AgSbO3 (Fd-3m): calculated and measured properties

Lattice constant a. Calculations give 10.62 Å with vdW-DF2, 10.28 Å with SCAN, 10.37 Å with rev-vdW-DF2, 10.25 Å with r2SCAN+rVV10, 10.55 Å with BLYP, 10.29 Å with hybrid DFT (HSE06), 10.29 Å with PBE0, 10.29 Å with DFT (PBEsol), 10.26 Å with r2SCAN+D4, 10.43 Å with DFT (PBE), 10.31 Å with AM05, 10.32 Å with vdW-DF-cx, 10.18 Å with DFT-LDA and 10.29 Å with DFT (r2SCAN). In the lab it is 10.32 Å (pyrochlore type, X-ray powder diffraction), 10.244 Å (298 K, diffraction), 10.23 Å (cubic) and 10.27 Å (powder X-ray diffraction).

Volume. Calculations give 14.21 Å³/atom with MACE-MPA-0 (machine-learned potential), 13.63 Å³/atom with DFT (PBEsol), 13.89 Å³/atom with revPBE+D3, 13.6 Å³/atom with DFT (r2SCAN), 13.74 Å³/atom with vdW-DF-cx, 13.7 Å³/atom with MS2, 13.62 Å³/atom with hybrid DFT (HSE06), 13.48 Å³/atom with r2SCANh, 14.31 Å³/atom with rVV10, 14.18 Å³/atom with DFT (PBE), 13.47 Å³/atom with r2SCAN+rVV10, 13.6 Å³/atom with PBE0, 13.32 Å³/atom with r2SCAN0 and 14.52 Å³/atom with revPBE. Measurements give 13.44 Å³/atom (298 K, diffraction).

Band gap. Calculations give 0.95 eV with DFT (r2SCAN), 0.14 eV with optB88-vdW, 0.83 eV with SCAN, 1.93 eV with r2SCANh, 2.11 eV with hybrid DFT (HSE06), 2.00 eV with HSE06 with spin-orbit coupling, on the r2SCAN structure, 3.05 eV with GW (G₀W₀@HSE06), 2.83 eV with PBE0, on the r2SCAN structure, 7.62 eV with LC-ωPBE, on the r2SCAN structure, 2.20 eV with HSEsol, 0.26 eV with DFT-LDA, 0.19 eV with DFT (PBEsol), 2.88 eV with PBE0 and 2.19 eV with PBEsol-1/2, on the r2SCAN structure. In the lab it is 2.3 eV (optical gap, at room temperature, by spectroscopic ellipsometry, on a polished pressed pellet).